| Formula | Symmetry | Case | experimental value | Functional | Remark | Result |
|---|---|---|---|---|---|---|
| 6H-SiC | P63mc | +3% uniaxial strain along [0001] | SiC (6H, P63mc): hole mass 1 m_e (p-type, Hall measurements) | PBE+D3(BJ) | - | hole effective mass (harmonic mean over directions) 0.692 m_0; energy difference ΔE with respect to the unstrained lattice 14.40 meV atom⁻¹; uniaxial stress (+ tensile, − compressive) 15.30 GPa |
| rock-salt PbSe | Fm-3m | +3% uniaxial strain along [001] | unstrained PbSe (Fm-3m): hole mass 0.34 m_e (300 K) | WC | - | hole effective mass (harmonic mean over directions) 0.121 m_0; energy difference ΔE with respect to the unstrained lattice 9.983 meV atom⁻¹; uniaxial stress (+ tensile, − compressive) 3.448 GPa |
| titanium orthosilicate | F-43m, no. 216 | - | - | GGA-PBEsol | doubtful | hole effective mass (harmonic mean over directions) 1.633 m_0 |
| GaAl2BN4 | I-42m, no. 121 | +1.6% biaxial strain parallel to (100), zero out-of-plane strain | - | GGA-PBEsol | - | hole effective mass (harmonic mean over directions) 0.573 m_0; energy difference ΔE with respect to the unstrained lattice 7.085 meV atom⁻¹; mean biaxial stress (tension positive) 7.795 GPa |
| ScYAl2N4 | R3m | - | - | RPBE | - | hole effective mass (harmonic mean over directions) 0.409 m_0 |
| zinc-blende GaP | F-43m | - | hole mass 0.5 m_e (298 K) | LDA | - | hole effective mass (harmonic mean over directions) 0.197 m_0 |
| ringwoodite (dimagnesium silicate) | - | - | - | GGA-PBEsol | doubtful | hole effective mass (harmonic mean over directions) 2.639 m_0 |
| MgZnO2 | P3m1, no. 156 | +1.5% [0001] uniaxial strain | - | PBEsol+D3 | doubtful | hole effective mass (harmonic mean over directions) 0.753 m_0 |
| zinc-blende CdTe | F-43m | - | hole mass 0.72 mₑ (of the heavy hole) | revPBE+D3(BJ) | - | hole effective mass (harmonic mean over directions) 0.170 m_0 |
| cubic barium tin oxide | - | at p = 10 GPa | - | PBE+D3(BJ)+SOC | doubtful | hole effective mass (harmonic mean over directions) 0.956 m_0 |
| CuAu-ordered InGaP2 | P-4m2, no. 115 | - | - | AM05 | - | hole effective mass (harmonic mean over directions) 0.168 m_0 |
| zinc-blende ZnS | F-43m | +1.6% biaxial strain in the (001) plane | unstrained ZnS (zincblende, F-43m): hole mass 0.59 m_e (300 K) | LDA | - | hole effective mass (harmonic mean over directions) 0.332 m_0; energy difference ΔE with respect to the unstrained lattice 2.943 meV atom⁻¹; mean biaxial stress (tension positive) 1.555 GPa |